{"compound": "LaYAl2O6", "space_group": "P4/mmm, tetragonal", "system": "external pressure of 1.5 GPa", "method": "MS2", "calculated minimum direct band gap [eV]": 3.809}
{"compound": "In2AlP2As", "space_group": "P3m1, trigonal", "system": "external pressure of 1 GPa", "method": "GW (G0W0 from PBE)", "calculated minimum direct band gap [eV]": 1.481}
{"compound": "Mg2TiGeO6", "space_group": "R3", "system": "at 20 GPa", "method": "GGA-PBEsol", "calculated minimum direct band gap [eV]": 3.621}
{"compound": "Ga2AlP3", "space_group": "Cc, monoclinic", "system": "uniaxial [001] strain of +2.25%", "method": "HSE06@PBE", "calculated minimum direct band gap [eV]": 2.741}
{"compound": "SnGeSSe", "space_group": "Pm", "system": "+1% biaxial strain in the (001) plane", "method": "GLLB-SC", "calculated minimum direct band gap [eV]": 1.612}
{"compound": "ordered AlAs0.5Sb0.5", "space_group": "Pmn2_1, orthorhombic", "system": "uniaxial [010] strain of -4.5%", "method": "GLLB-SC", "calculated minimum direct band gap [eV]": 1.611}
{"compound": "In2O3 (indium oxide)", "space_group": "P3_121, trigonal", "system": "-1% equibiaxial strain in (11-20)", "experimental value": "unstrained In2O3 (bixbyite, Ia-3): band gap = 2.9 eV (direct)", "method": "PBE0@PBE", "calculated minimum direct band gap [eV]": 2.232}
{"compound": "Bi2S3 (bismuth sulfide)", "space_group": "R-3m, rhombohedral", "experimental value": "Bi2S3 (Pnma): smallest direct gap = 1.7 eV (electrodeposited film)", "method": "HSEsol", "calculated minimum direct band gap [eV]": 1.014}
{"compound": "BiScSeTe2", "system": "free-standing 2D crystal, uniaxial strain ε_xx = +2.4%, x ∥ shortest lattice vector", "method": "AM05", "calculated minimum direct band gap [eV]": 0.843}
{"compound": "ZnSnS3", "space_group": "P3m1, trigonal", "system": "input structure in space group P3m1", "method": "PBE+D3", "calculated minimum direct band gap [eV]": 0.857}
{"compound": "WS2 (tungsten disulfide)", "system": "free-standing 2D crystal", "method": "HSE", "calculated minimum direct band gap [eV]": 2.469}
{"compound": "ordered In0.5Al0.5Sb", "space_group": "P-4m2, tetragonal", "system": "-2.25% equibiaxial strain in (001)", "method": "HSE06@PBE", "calculated minimum direct band gap [eV]": 0.949}
{"compound": "KNa2LiO2", "space_group": "I4mm, tetragonal", "method": "r²SCAN", "calculated minimum direct band gap [eV]": 2.500}
{"compound": "BiSbSeTe2", "system": "sheet, +4.5% uniaxial strain in its plane, at right angles to a shortest lattice vector", "method": "PBE0@PBE", "calculated minimum direct band gap [eV]": 1.666}
{"compound": "wurtzite CdO", "space_group": "P63mc", "experimental value": "CdO (Fm-3m): smallest direct gap = 2.26 eV (polycrystal, optical, degenerate n-type, annealed at 900 C, Burstein shifted, photocurrent spectroscopy)", "method": "HSE03", "calculated minimum direct band gap [eV]": 0.898}
{"compound": "Ge2BiSb3Te8", "space_group": "Pm", "system": "-2.4% biaxial strain in the (001) plane", "method": "HSE06@PBE", "remark": "doubtful: the step to a band edge, which was taken from another method's bands, may not hold here", "calculated minimum direct band gap [eV]": 0.283}
{"compound": "Ge2SeSO6", "space_group": "Pm, monoclinic", "method": "r2SCANh", "calculated minimum direct band gap [eV]": 3.928}
{"compound": "NaAuClI", "space_group": "Pmm2, orthorhombic", "method": "PBE0@PBE", "calculated minimum direct band gap [eV]": 2.921}
{"compound": "β-NaFeO2-type zinc germanium nitride", "experimental value": "band gap = 3.4 eV (photoluminescence)", "method": "HSE06@PBE", "calculated minimum direct band gap [eV]": 3.266}
{"compound": "AlB5N6", "space_group": "P31m, trigonal", "method": "HSE06@PBE", "calculated minimum direct band gap [eV]": 6.531}
{"compound": "magnesite (MgCO3)", "space_group": "R-3c", "method": "r2SCAN+rVV10", "calculated minimum direct band gap [eV]": 6.393}
{"compound": "In3AlGa2P6", "space_group": "P31m, trigonal", "method": "PBE+D4", "calculated minimum direct band gap [eV]": 0.953}
{"compound": "CsScCl4", "space_group": "P4_2/nmc, tetragonal", "method": "HSE", "calculated minimum direct band gap [eV]": 6.218}
{"compound": "zinc-blende magnesium sulfide", "method": "GW (G0W0 from PBE)", "calculated minimum direct band gap [eV]": 5.006}
{"compound": "SnHf3O8", "space_group": "P3m1, trigonal", "method": "GGA-PBE", "calculated minimum direct band gap [eV]": 4.067}
{"compound": "beta-silicon nitride", "experimental value": "Si3N4 (Fd-3m): band gap = 5.05 eV", "method": "r²SCAN", "calculated minimum direct band gap [eV]": 5.063}
{"compound": "Li2PtF6 (lithium hexafluoroplatinate(IV))", "space_group": "P4_2/mnm, tetragonal", "method": "PW91", "calculated minimum direct band gap [eV]": 2.555}
{"compound": "ZrO2", "space_group": "P42/nmc", "experimental value": "ZrO2 (tetragonal, P42/nmc): smallest direct gap = 5.87 eV (film, nanostructure, 5 nm layers in Al2O3 nanolaminate, Al2O3 absorption subtracted, optical transmission and reflection)", "method": "GW (G0W0 from LDA)", "calculated minimum direct band gap [eV]": 5.855}
{"compound": "LaTaP2Br2", "space_group": "R-3m", "system": "on the lattice of LaTaP2Cl2", "method": "HSE", "calculated minimum direct band gap [eV]": 0.217}
{"compound": "wurtzite beryllium telluride", "system": "-2.25% biaxial strain in (0001), no Poisson relaxation", "experimental value": "unstrained BeTe (F-43m): smallest direct gap = 4.1 eV (298 K)", "method": "HSE06@PBE", "calculated minimum direct band gap [eV]": 3.845}
{"compound": "YAl2GaO6", "space_group": "R3, rhombohedral", "method": "GGA-PBEsol", "calculated minimum direct band gap [eV]": 4.188}
{"compound": "rock-salt yttrium nitride", "space_group": "Fm-3m, cubic", "experimental value": "smallest direct gap = 1.45 eV (powder, optical absorption edge)", "method": "HSE03", "calculated minimum direct band gap [eV]": 1.317}